Simulation summary

Crystal	Space group	System	Theory	Remark	Result	expt.
ordered AlP0.2As0.8	I-4, No. 82	-	HSE06@PBE	-	calculated minimum direct band gap 2.562 eV	-
ZnPtZr4	C2/m, No. 12	uniaxially strained by +2% along [100]	DFT-PBEsol	-	unit cell dimension a 11.54 angstrom; b-axis length 3.282 angstrom; lattice parameter c 6.480 angstrom; ρ 8.808 g/cm3; average nearest-neighbor distance 2.875 angstrom; shortest Zr–neighbor distance in the first coordination shell 2.864 angstrom	-
FeSi2	P4/mmm	-	PET-OMat-S (machine-learned potential)	-	bulk modulus B 173 GPa	bulk modulus 182 GPa (α)
GeS2O6	P21/c, No. 14	-	MACE-MPA-0 (machine-learned potential)	-	volume per atom 14.1 A^3/atom	-
MnFe2Ni5	C222	-	MACE-MPA-0 (machine-learned potential)	without LO-TO splitting	maximum zone-center phonon frequency (no LO-TO splitting) 276 cm^-1	-
4H-germanium	-	+1.8% [1-100]/[11-20] shear strain	Tersoff (force field)	without LO-TO splitting	maximum zone-center phonon frequency (no LO-TO splitting) 334 cm^-1	unstrained Ge (Fd-3m): highest zone-centre phonon 301 cm⁻¹ (Raman spectroscopy)
SnSi4Ge5	I-4	-	DFT-r2SCAN	-	unit cell dimension a 8.929 angstrom; lattice parameter c 5.655 angstrom; ρ 4.377 g/cm3; average nearest-neighbor distance 2.423 angstrom; shortest Sn–neighbor distance in the first coordination shell 2.617 angstrom; maximum distance from Sn to its first-shell neighbors 2.617 angstrom	-
indium antimonide	P63mc, No. 186	at the lattice parameters of GaSb	MACE-MPA-0+D3(BJ) (machine-learned potential)	without LO-TO splitting	maximum zone-center phonon frequency (no LO-TO splitting) 240 cm^-1	unstrained InSb (F-43m): highest zone-centre phonon 179.5 cm⁻¹ (300 K, THz-TDS and far-FTIR reflectivity)